Calculated properties

We ran DFT (PBE) on Zn6Se5Te (space group P3m1) and found that its volume is 24.5 Å³/atom.
We ran DFT (PBEsol) on B2 rubidium bromide and found that its volume is 33.8 Å³/atom. When RbBr (Fm-3m) is measured, the volume is 40.65 Å³/atom (diffraction).
We ran CHGNet 0.3.0+D3(BJ) (machine-learned potential) on GeSiN2O (space group Cm) (uniaxial [010] strain of +1.5%) and found that its energy relative to the unstrained cell is 1.320 meV/atom and its uniaxial stress, positive in tension is 2.103 GPa.
When WAsI (space group Pm) is calculated with DFT-LDA, the density of states within about 0.4 eV of the Fermi level is 0.508 states/eV per atom.
When Ti2GeO6 (space group C2) is calculated with r2SCAN meta-GGA, the density is 2.975 g/cm³, the mean distance to the nearest neighbour is 1.772 Å, the lattice constant a is 9.029 Å, the lattice constant b is 5.585 Å, the lattice constant c is 5.864 Å and the β of the conventional cell is 93.58 °.
When ordered Sn0.5Si0.5Se2 (space group Cmmm) is calculated with DFT (PBEsol) (remark: doubtful: it includes the strain energy of another functional's geometry), the energy of formation is -0.10 eV/atom.
We ran DFT (PBE) on NbAs (niobium arsenide) (space group I41md) and found that its density is 7.858 g/cm³, its mean distance to the nearest neighbour is 2.632 Å, its lattice constant a is 3.472 Å, its lattice constant c is 11.77 Å and its mean distance from the As site to its 6 nearest neighbours is 2.636 Å. Measurements on it find a density of 7.93 g/cm³ (tetragonal) and a = 3.452, c = 11.68 Å (NbAs type).
We ran vdW-DF2 on Zn3Sb2O8 (space group C2/c) and found that its mean electron mass is 0.29 m_e.
We ran LAK on PbSi4CGe4 (space group Imm2) (remark: doubtful) and found that its density of states within about 0.2 eV of the Fermi level is 0.125 states/eV per atom.
We ran MACE-MPA-0 (machine-learned potential) on ordered Mg0.25Cd0.25Zn0.5O (space group Imm2) (remark: doubtful: it relaxed to a cell whose proportions differ from the given one's by over 8%) and found that its energy of formation is -1.66 eV/atom.
When PbZn2PSb (space group P4mm) is calculated with r2SCAN meta-GGA, the density of states within about 0.2 eV of the Fermi level is 0.330 states/eV per atom.
When Zr3Mn (space group P4/mmm) is calculated with PET-OMat-S (machine-learned potential), the shear modulus (Hill average) is 17.95 GPa, the Young's modulus (Hill average) is 50.83 GPa and the Poisson's ratio (Hill average) is 0.416.
We ran optB88-vdW on PbSiAs2 (space group P3m1) and found that its volume is 30.5 Å³/atom.
We ran EAM (force field) on CoMg2 (space group P-3m1) and found that its elastic constant C44 is 17.76 GPa, its Poisson's ratio (Hill average) is 0.339, its longitudinal speed of sound in a polycrystal is 5.301 km/s, its transverse speed of sound in a polycrystal is 2.617 km/s and its elastic Debye temperature is 331.8 K.
When SnSe (tin selenide) (space group Cmcm) is calculated with rVV10, the calculated band gap is 0.46 eV. Experiment gives SnSe (orthorhombic distorted rock salt) a band gap of 0.9 eV (300 K, indirect).
When PtPdSe4 (space group P21/c) (+1.6% uniaxial strain along [001], other dimensions held) is calculated with DFT (PBEsol), the mean distance to the nearest neighbour is 2.430 Å, the shortest distance from Se to its first shell of neighbours is 2.406 Å and the longest distance from Se to its first shell of neighbours is 2.452 Å.
We ran PET-MAD-S 1.6 (machine-learned potential) on SiGe (space group P63/mmc) and found that its volume is 17.7 Å³/atom.
When cubic perovskite strontium hafnate (under an applied pressure of 8 GPa) is calculated with HSE06@PBE, the calculated smallest direct gap is 5.883 eV. Measurements on SrHfO3 (Pnma) find a band gap of 6.1 eV (film, spectroscopic ellipsometry).
When Li13Sn5 (space group P-3m1) (-1.6% uniaxial strain along [1-100]) is calculated with DFT (PBEsol), the calculated band gap is 0.00 eV.
When Al5GaP6 (space group P31m) is calculated with PET-OMat-S (machine-learned potential), the volume is 20.9 Å³/atom.
We ran WC on NiSnH3 (space group Cmcm) and found that its density of states within about 0.2 eV of the Fermi level is 0.139 states/eV per atom.
We ran WC on SrPd2As2 (space group P4/nmm) and found that its calculated band gap is 0.00 eV. When SrPd2As2 (I4/mmm) is measured, the band gap is 0 eV (a metal, no gap).
We ran CHGNet 0.3.0 (machine-learned potential) on TaMoNbWN4 (space group Pmm2) (+3% shear strain between [100] and [010]) and found that its energy relative to the unstrained cell is 1.894 meV/atom and its shear stress is 1.796 GPa.
When a sheet of ZrSSe is calculated with DFT (PBEsol), the mean electron mass is 0.93 m_e.
We ran PET-OMat-S (machine-learned potential) on Ti2NBr (space group P-6m2) (under biaxial strain of +2% in the (0001) plane) and found that its energy relative to the unstrained cell is 10.85 meV/atom and its mean in-plane stress, positive in tension is 6.048 GPa.
We ran PET-OMat-S (machine-learned potential) on Pt6GeSi2 (space group P-6) (uniaxially strained by +2% along [0001], zero transverse strain) and found that its energy relative to the unstrained cell is 3.994 meV/atom and its uniaxial stress, positive in tension is 4.030 GPa.
We ran DFT (PBEsol) on cubic perovskite GeTiO3 and found that its volume is 11.3 Å³/atom.
We ran r2SCAN meta-GGA on Ta2MoTiSi4 (space group Pmm2) and found that its energy of formation is -0.29 eV/atom.
When BiSn (space group Fm-3m) (uniaxial [110] strain of -1%) is calculated with RPBE, the volume is 33.2 Å³/atom.
When NbWS4 (space group Cm) ([001], [010] shear strain component = +1.8%) is calculated with rev-vdW-DF2, the density of states within about 0.2 eV of the Fermi level is 0.455 states/eV per atom.
When BaPbSn2O6 (space group Amm2) (under biaxial strain of -3% in the (100) plane) is calculated with DFT (PBEsol), the volume is 13.4 Å³/atom.
We ran PET-OMat-S (machine-learned potential) on CoNi3Si4 (space group R3) ([0001], [11-20] shear strain component = +4.5%) and found that its energy relative to the unstrained cell is 4.421 meV/atom and its shear stress is 2.781 GPa.